Computed values

r2SCAN meta-GGA run on C₁₄H₁₂O₈S₄ (P1̄, No. 2) finished: r2SCAN Eg w/o SOC = 0.90 eV
r2SCAN meta-GGA run on K4ZnO3 (P-1) finished: r2SCAN Eg w/o SOC = 2.26 eV
r2SCAN meta-GGA run on Sr₅P₈ (C2/m, No. 12) finished: r2SCAN Eg w/o SOC = 1.44 eV
r2SCAN meta-GGA run on LiAgPtF₆ (P3̄1c, No. 163) finished: r2SCAN Eg w/o SOC = 2.08 eV
r2SCAN meta-GGA run on BaV₈O₂₁ (P1̄, No. 2) finished: r2SCAN Eg w/o SOC = 1.39 eV
r2SCAN meta-GGA run on CsKMg₂P₂ (P4mm, No. 99) finished: r2SCAN Eg w/o SOC = 2.05 eV
r2SCAN meta-GGA run on CaSn2S5 (P-1) finished: r2SCAN Eg w/o SOC = 1.25 eV
r2SCAN meta-GGA run on Ag₂TeSeS₂ (Cmc2₁, No. 36) finished: r2SCAN Eg w/o SOC = 1.35 eV
r2SCAN meta-GGA run on RbNaRe₂O₈ (C2/m, No. 12) finished: r2SCAN Eg w/o SOC = 4.75 eV
r2SCAN meta-GGA run on GeF₂ (C2/c, No. 15) finished: r2SCAN Eg w/o SOC = 4.23 eV
r2SCAN meta-GGA run on BiClF₈ (P1̄, No. 2) finished: r2SCAN Eg w/o SOC = 2.94 eV
r2SCAN meta-GGA run on CsCaInS₃ (Cmcm, No. 63) finished: r2SCAN Eg w/o SOC = 2.49 eV
r2SCAN meta-GGA run on NbI₅ (P1̄, No. 2) finished: r2SCAN Eg w/o SOC = 0.88 eV [measured: NbI5 (phase not stated): band gap = 1.0 eV]
r2SCAN meta-GGA run on Na2SrGeS4 (R3c) finished: r2SCAN Eg w/o SOC = 3.18 eV [measured: band gap = 3.8 eV (powder, optical absorption edge)]
r2SCAN meta-GGA run on KLiSiAs₂ (C2/m, No. 12) finished: r2SCAN Eg w/o SOC = 0.23 eV
r2SCAN meta-GGA run on C₁₃H₂₁BrMgO (P1̄, No. 2) finished: r2SCAN Eg w/o SOC = 4.32 eV